With DFT (r2SCAN), we obtain for a 2D slab of PbI2 (biaxial in-plane strain ε = -1%) an EA of 3.67 eV.

Calculations on ScCo (Cmcm) with DFT-PBEsol yield an atomic volume of 15.8 A^3/atom. As measured, ScCo (Pm-3m) has a volume of 15.55 Å³/atom (diffraction).

With optB88-vdW, we obtain for SeO2 (P42/mnm) a bulk elastic modulus of 140 GPa.

Calculations on MnPtNi2N (P4/mmm, tetragonal) (↑↑ spin arrangement) with DFT-PBEsol yield a density of states N(E) averaged over approximately EF ± 0.4 eV of 0.991 states/eV per atom, a spin polarisation near the Fermi level of 1.16 % and a maximum site-projected spin moment of 2.960 μ_B.